Computed values

## perovskite-type CMn4 (space group Pm-3m)
PBE results
remark: doubtful
density of states within about 0.2 eV of the Fermi level: 0.780 states/eV per atom
largest spin moment on one atom: 3.321 μB

## Ta2Se5 (space group Cmmm)
vdW-DF results
volume: 30.5 Å³ per atom

## LiRuZn2 (space group Fm-3m)
PBE results
remark: without LO-TO splitting
highest zone-center phonon: 387 cm⁻¹

## ordered Ge0.5Si0.5SSe (space group C2), uniaxially strained by +0.5% along [001]
PET-OMat-S (machine-learned potential) results
energy relative to the unstrained cell: 0.050 meV/atom
uniaxial stress, positive in tension: 0.128 GPa

## cubic CsGeI3 (space group Pm-3m)
PBE results
volume: 43.6 Å³ per atom
measured: CsGeI3 (R3m): volume = 42.79 Å³/atom (293 K, diffraction)

## anti-NiAs-type niobium nitride, P = 20 GPa
PBEsol results
density of states within about 0.2 eV of the Fermi level: 0.187 states/eV per atom
mean Fermi velocity: 5.153 10⁵ m/s

## BCo4Y (space group P6/mmm)
PBEsol results
density: 7.796 g/cm³
mean distance to the nearest neighbour: 2.230 Å
lattice constant a: 4.935 Å
lattice constant c: 6.775 Å
mean distance from the Co site to its first shell of neighbours: 2.219 Å
measured: a = 5.02 Å (CeCo4B type, 298 K)

## LaNbO4 (space group I41/a), +1.5% biaxial strain in the (001) plane
PBE results
lattice constant a: 5.511 Å
lattice constant c: 11.57 Å
density: 5.591 g/cm³
mean distance to the nearest neighbour: 1.985 Å
shortest distance from O to its first shell of neighbours: 1.879 Å
longest distance from O to its first shell of neighbours: 1.879 Å
measured: unstrained LaNbO4 (monoclinic, C2/c): density = 5.906 g/cm³ (powder, X-ray density, XRD unit cell)